Simulation summary

Compound  Space group  System  Theory  Remark  Theoretical band-gap energy [eV]  expt.
Pt₅V  Cmmm  on the lattice of TiPt5  rev-vdW-DF2  -  0.00  -
Al4NAs2P  P3m1  -  HISS  -  0.96  -
MnP-type NiSi  -  +3% biaxial strain in the (001) plane  HSE12s  doubtful: it relaxed to a cell whose proportions differ from the given one's by over 8%  0.00  unstrained NiSi (Pnma): band gap 0 eV (metallic, no gap)
LT-Mo₂ZrO₈  -  +2% uniaxial strain along [010]  DFT-HSE06  -  4.68  -
Cu₃La₂Ge  Pmm2  -  AM05  -  0.00  -
Al₄S₄IClBr₂  P1  -  r2SCAN+D4  -  3.43  -
ZnBeSe₂  P-4m2  +2% uniaxial strain along [001]  DFT-HSE06  -  3.43  -
zinc-blende CaO  -  -  DD-r2SCANH  -  6.27  CaO (Fm-3m): band gap 6.9 eV (direct, from optical data)
GaZn₂PtBa  I4mm  -  DFT-HSE06  -  0.00  -
Sr₂SSe  P4/mmm  -  DD-r2SCANH  -  3.90  -
Pb₂TlKBr₆  R3  -  DFT-PBEsol  -  2.37  -
Mo₃TaS₄Se₄  P3m1  -  HSE06+D3(BJ)  -  0.00  -
Cu₂RhMg₃  P-3m1  -  rSCAN  -  0.00  -
Al₃GaN₄  Pmn2₁  -  DSH  -  5.74  Al0.75Ga0.25N (alloy, wurtzite, P63mc): band gap 5.25 eV (film, 300 K, deep-UV photoluminescence)
rock-salt YN  Fm-3m  -  DFT-PBEsol  doubtful: the gap is so narrow that the bands may be crossed or inverted  0.08  band gap 1.5 eV
SnAl₃Sr₂  R-3m  -  DFT-HSE06  -  0.00  -
YTaO4  P4/nbm  -  rev-vdW-DF2  -  4.27  YTaO4 (phase not stated): optical gap 5.0 eV (luminescence excitation spectrum)
GaAl₂InBAs₅  Cm  +2% biaxial strain in the (001) plane  revPBE0  -  2.07  -
pyrite-type SiN₂  -  -1.2% biaxial strain in the (001) plane  PBE0  -  7.62  -
CsScS2  P-3m1  -  DFT-PBEsol  -  1.55  -
B₄PAsSb₂  Pmm2  at 6 GPa  B3PW91  -  1.33  -
ZnAuCsTe₂  Cmme  -  DFT-r2SCAN  -  1.72  -
LaAcCs₂SeS₃  Pm  -  TM  -  2.34  -
AlZnSc₂  Cmmm  -  DFT (LDA)  -  0.00  -
Ga₂AlZn₃Y₃La₃  Imm2  -  HISS+SOC  -  0.00  -
In₆Ir  P4/mmm  +3% biaxial strain in the (110) plane, other dimensions held  HISS  -  0.00  -
PdHf₂Si₂  Immm  -  r2SCAN+D3(BJ)  -  0.00  -
Al₃Ga₂As₃Sb₂  Imm2  +3% biaxial strain in the (001) plane, other dimensions held  DSH  -  1.29  -
MnZnS2  P-4m2  on the lattice of MnZnSe2  MGGAC  -  2.54  -
W2B  I4/mcm  +1.5% uniaxial strain along [100]  DFT-PBEsol  -  0.00  unstrained W2B (I4/mcm): band gap 0 eV (a metal, no gap)
PtMo₂Nb  Ama2  -  DFT-HSE06  -  0.00  -
B₅N₂P₂As  Cm  -  BEEF-vdW  -  0.35  -